formula & space group & case & functional & remark & result & measured \\
\hline
PaMnSi2 & Pnma & - & r2SCAN meta-GGA & - & formation energy from the elements -0.54 eV atom⁻¹ & - \\
NbMo & Pm-3m & (211) slab & r2SCAN meta-GGA & - & γ_surf 3.01 J/m^2 & - \\
Fe6Ga2B & Fm-3m & - & r2SCAN meta-GGA & - & largest site-resolved magnetic moment 2.46 Bohr magnetons; magnetisation μ_0M 1.61 T; magnitude of the spin polarisation of the Fermi-level density of states 60 %; energy of the lowest non-ferromagnetic order relative to the ferromagnetic state 126 meV per magnetic atom & - \\
defect chalcopyrite zinc thiogallate & - & (100) slab & r²SCAN+rVV10 & about 0.5 eV less on a face of like energy & depth of the conduction band minimum below the vacuum level in semilocal DFT 4.30 eV; semilocal ionisation potential IP = E_vac − E_V 7.34 eV & - \\
La3Sn & Pm-3m & (221) surface & r²SCAN+rVV10 & - & workfunction 2.76 eV & - \\
Cu8Ag & I4/mmm & (211) surface & r2SCAN meta-GGA & - & γ_surf 1.62 J/m^2 & - \\
hexagonal FeGe & P6/mmm & (0001) surface & r2SCAN meta-GGA & on the Fe3Ge side of (0001), next to Fe & energy barrier for dissociating gaseous CH4 on the surface (r²SCAN) 1.251 eV; r2SCAN final-state (FS) energy of CH4 split into neighbouring adsorbates 0.23 eV; CH4 dissociation TS energy (r2SCAN) 1.25 eV & - \\
SrGa2B2O7 & Cmcm & - & r2SCAN meta-GGA & - & bulk modulus K 92 GPa & - \\
C15 CaPt2 & Fd-3m & (331) slab & r2SCAN meta-GGA & - & workfunction 3.42 eV & - \\
ZnIn2SnO6 & Ibca & Mn substituting for Zn & the study of a defect (r²SCAN, against HSE06's band edges) & - & ΔH_f of the defect at E_F = E_VBM + E_g/2 in its most favorable growth limit -1.50 eV & - \\
ordered Sn0.875Ge0.125O2 & Immm & - & r2SCAN meta-GGA & - & volume per atom 11.8 Å³/atom & - \\
zircon-type samarium vanadate & - & - & HSE06 hybrid DFT & - & formation energy from the elements -3.14 eV atom⁻¹ & - \\
ZnC2O4 & P21/c & - & r²SCAN+rVV10 & - & volume per atom 10.1 Å³/atom & - \\
Ag2CuPTe4 & I-4 & Cu self-interstitial & r²SCAN+rVV10, against HSE06's band edges & - & donor CTL below the CB minimum 0.12 eV; distance of the deepest charge transition level from the closer band edge 0.12 eV & - \\
LiHoW2O8 & C2/c & neutral W vacancy, W-rich limit & r2SCAN meta-GGA & - & ΔE_f 13.26 eV & - \\
Sc2NH & P3m1 & - & r2SCAN meta-GGA & - & ρ 3.59 g/cc; decomposition energy ΔE_d (compound minus competing phases) 58 meV per atom; atomization energy per atom 5.12 eV atom⁻¹; N(E_F) 0.42 per eV per atom & - \\
MgAlH5 & C222_1 & - & derived from HSE06, and from the study of self-trapping (r²SCAN, with the carrier's self-interaction removed) & - & calculated band gap E_g less the depth of the STH state 1.48 eV & - \\
In2S3 & I41/amd & no spin & r²SCAN+rVV10 & - & volume per atom 23.8 Å³/atom & In2S3 (I41/amd): volume = 23.49 Å³/atom (293 K, diffraction) \\
CoSn3 & Cmce & - & r²SCAN+rVV10 & - & bulk modulus K 66 GPa & - \\
Sc2O & I4_1/amd & - & r2SCAN meta-GGA & - & ρ 3.78 g/cc; decomposition energy ΔE_d (compound minus competing phases) 0 meV per atom; atomization energy per atom 5.77 eV atom⁻¹; N(E_F) 0.50 per eV per atom & - \\
Zr4SiC3 & P6_3/mmc & (0001) slab, slab: large & r2SCAN meta-GGA & - & r²SCAN adsorption energy of Cl -3.51 eV & - \\
Cu2Pd3Se4 & P21/c & - & DFT (PBEsol) & - & net magnetization 0.00 μB per atom & - \\
beta-silver selenide & - & - & r²SCAN+rVV10 & - & ρ 8.31 g/cc; decomposition energy ΔE_d (compound minus competing phases) -68 meV per atom; atomization energy per atom 3.14 eV atom⁻¹; N(E_F) 0.02 per eV per atom & density = 8 g/cm³, cohesive energy = 2.91 eV per atom (heats of formation) \\
Bi3InO6 & R-3 & - & the study of doping limits (r²SCAN, against HSE06's band edges) & - & depth of the n-type pinning level below the bottom of the conduction band 1.16 eV & - \\